{"formula": "AuCuSn2", "sg": "P-3m1", "case": "-1.5% uniaxial deformation along [0001]", "xc": "PBEsol", "lattice constant a [Å]": 4.245, "lattice constant c [Å]": 5.171, "density [g/cm³]": 10.25, "mean distance to the nearest neighbour [Å]": 2.653, "shortest distance from Sn to its first shell of neighbours [Å]": 2.721, "longest distance from Sn to its first shell of neighbours [Å]": 2.824, "experimental value": "unstrained AuCuSn2 (P-3m1): a = 4.26, c = 5.269 Å (single crystal, X-ray diffraction)"}
{"formula": "SnAsF", "sg": "F-43m", "case": "6 GPa", "xc": "PET-OMat-S (machine-learned potential)", "volume [Å³ per atom]": 18.7}
{"formula": "Na2V2O3F2", "sg": "C2/m", "xc": "PBE+U", "volume [Å³ per atom]": 16.2}
{"formula": "ordered Ge1.5Si1.5N4", "sg": "R3", "case": "ε_biax = +1.2% in the (10-10) plane", "xc": "PBE", "remark": "doubtful", "hole mass (harmonic mean over directions) [m_e]": 1.311, "energy relative to the unstrained cell [meV/atom]": 4.000}
{"formula": "Li2Sn2C3", "sg": "R3m", "case": "at 6 GPa", "xc": "r2SCAN", "density of states within about 0.2 eV of the Fermi level [states/eV per atom]": 0.287}
{"formula": "ordered Cd0.5Zn0.5Se0.5Te0.5", "sg": "Pmm2", "case": "ε_biax = -1.6% in the (100) plane", "xc": "B3LYP", "calculated band gap [eV]": 1.79}
{"formula": "SI2", "sg": "P4_2/mnm", "xc": "r2SCAN+D3(BJ)", "volume [Å³ per atom]": 38.0}
{"formula": "3R-MoSSe", "sg": "R3m", "case": "-1% uniaxial strain along [11-20]", "xc": "PBE+D3(BJ)", "volume [Å³ per atom]": 18.2}
{"formula": "CoFe", "sg": "Cmmm", "case": "ε_biax = -1% in the (001) plane", "xc": "PBE", "density of states within about 0.2 eV of the Fermi level [states/eV per atom]": 0.862, "spin polarisation near the Fermi level [%]": -63.42, "largest spin moment on one atom [μB]": 2.599, "energy relative to the unstrained cell [meV/atom]": 2.784, "mean in-plane stress, positive in tension [GPa]": -3.957, "experimental value": "unstrained CoFe (CuZn type, Pm-3m): ordered moment = 3 μB (for Fe, ordered state)"}
{"formula": "Al3PAs2", "sg": "I-4m2", "xc": "LDA", "elastic constant C13 [GPa]": 58.52, "elastic constant C33 [GPa]": 118.9, "elastic constant C44 [GPa]": 57.92, "Poisson's ratio (Hill average)": 0.261, "Vickers hardness (empirical estimate) [GPa]": 6.787, "longitudinal speed of sound in a polycrystal [km/s]": 6.424}
{"formula": "Nb2W2Mo", "sg": "C2/m", "case": "-1% biaxial strain in the (001) plane", "xc": "PBEsol", "density of states within about 0.2 eV of the Fermi level [states/eV per atom]": 0.510, "energy relative to the unstrained cell [meV/atom]": 3.464, "mean in-plane stress, positive in tension [GPa]": -3.522}
{"formula": "B1 TiC", "xc": "PBEsol+SOC", "remark": "doubtful: it includes the strain energy of another functional's geometry", "energy of formation [eV per atom]": -0.91, "experimental value": "formation enthalpy = -44.1 kcal/mol, or -0.956 eV/atom (298 K, composition TiC0.996, corrected with newer TiO2 formation heat, combustion calorimetry)"}